{"compound": "tetragonal Ca6SnGeO2", "space_group": "P4/mmm", "method": "SevenNet-0 (machine-learned potential)", "E_form [eV atom⁻¹]": -1.63}
{"compound": "monoclinic GaAl5As2P4", "space_group": "Cm", "method": "GFN1-xTB (tight binding)", "average volume per atom [Å³/atom]": 17.4}
{"compound": "stishovite (silicon(IV) oxide)", "space_group": "P4_2/mnm", "method": "SevenNet-l3i5 (machine-learned potential)", "E_form [eV atom⁻¹]": -2.60, "experiment": "formation enthalpy -874.4 kJ/mol (stishovite, 298 K)"}
{"compound": "HfZrSe3S", "system": "2D sheet", "method": "PBEsol", "mixing energy relative to isostructural HfZrS4 and HfZrSe4 sheets [meV atom⁻¹]": -0.826}
{"compound": "trigonal ordered Mg0.5Cd0.5Se", "space_group": "P3m1", "system": "(11-20) surface plane, 8.6 Å film", "method": "PBE", "electron affinity [eV]": 4.01}
{"compound": "AlN", "space_group": "F-43m", "system": "(110) surface, 18.6 Å film", "method": "PBEsol", "electron affinity [eV]": 2.98, "experiment": "AlN (P63mc): electron affinity 1.9 eV"}
{"compound": "orthorhombic FeMoAs2", "space_group": "Pmn2_1", "system": "(100) surface plane, 6.7 Å film", "method": "PBE", "average nearest-neighbor distance [Å]": 2.398, "separation of the film's two opposite outermost atomic planes [Å]": 5.292, "shortest interatomic distance [Å]": 2.336}
{"compound": "monoclinic SeS11", "space_group": "C2", "method": "PBE+D3(BJ)", "E_form [eV atom⁻¹]": -0.07}
{"compound": "rhombohedral Pt3Se4S2", "space_group": "R3", "system": "2D sheet, 1 layer", "method": "PBE+D3(BJ)", "E_form [eV atom⁻¹]": -0.24}
{"compound": "wurtzite SiGe", "space_group": "P63mc", "system": "(10-10) surface, 10.2 Å film, hydrogen-capped", "method": "HSE06@PBE", "electron affinity [eV]": 3.31}
{"compound": "tetragonal Li3PS2Se2", "space_group": "P-42_1m", "system": "(100) surface plane, 9.2 Å film", "method": "PBE", "calculated energy gap [eV]": 2.05}
{"compound": "ordered Al0.75Ga0.25N", "system": "2D sheet", "method": "r²SCAN", "highest phonon frequency at q = 0 for the cell used in the calculation [cm-1]": 898.0}
{"compound": "Ge3Si2C", "space_group": "P3m1", "system": "(11-20) surface, 7.4 Å film", "method": "PBEsol", "E_vac − E_VBM [eV]": 4.71}
{"compound": "titanium(IV) oxide-B", "system": "(001) surface plane, 18.8 Å film", "method": "LDA", "electron affinity [eV]": 4.83, "experiment": "TiO2 (phase not stated): electron affinity 4.1 eV"}
{"compound": "TaMoCo2", "space_group": "Pmmm", "system": "(110) surface, 8.6 Å film", "method": "PBEsol", "DOS near EF (about ±0.2 eV) [states/eV per atom]": 1.237}
{"compound": "monoclinic LaBr2Cl", "space_group": "Pm", "method": "PBEsol", "total (electronic + ionic) dielectric constant": 9.6}
{"compound": "monoclinic BiSbSeTe2", "space_group": "C2/m", "system": "2D sheet, 2 layers", "method": "PET-OMat-S+D3(BJ) (machine-learned potential)", "cleaving energy [J/m^2]": 0.40}
{"compound": "cubic elemental iron", "space_group": "Fm-3m", "system": "(110) surface plane, 12.0 Å film", "method": "PBE", "remark": "doubtful", "calculated energy gap [eV]": 0.00, "experiment": "bulk Fe (Im-3m): band gap 0 eV (a metal, no gap)"}
{"compound": "Nb4Ag3Al6Si3", "space_group": "Pmm2", "method": "PET-OMat-S (machine-learned potential)", "average volume per atom [Å³/atom]": 16.3}
{"compound": "monoclinic TiSnS4", "space_group": "C2/m", "method": "rev-vdW-DF2", "DOS near EF (about ±0.4 eV) [states/eV per atom]": 0.219}
{"compound": "HfTiSi4", "space_group": "Amm2", "system": "(010) surface, 7.2 Å film", "method": "PBEsol", "DOS near EF (about ±0.2 eV) [states/eV per atom]": 0.661}
{"compound": "rhombohedral Fe3Ni2", "space_group": "R-3m", "method": "PET-OMat-S (machine-learned potential)", "lowest optical phonon frequency at Γ (imaginary shown as negative) [cm-1]": 162.3}
{"compound": "monoclinic lead zirconate titanate 50/50", "space_group": "Pm", "system": "neutral O monovacancy (next to 2 Ti), 30-atom cell", "method": "LDA", "calculated widest band gap in the vicinity of the Fermi level [eV]": 1.262, "calculated E_LUMO − E_HOMO [eV]": 0.803}
{"compound": "MnP-type nickel monogermanide", "system": "(100) surface plane, 5.3 Å film", "method": "revPBE", "DOS near EF (about ±0.2 eV) [states/eV per atom]": 0.644}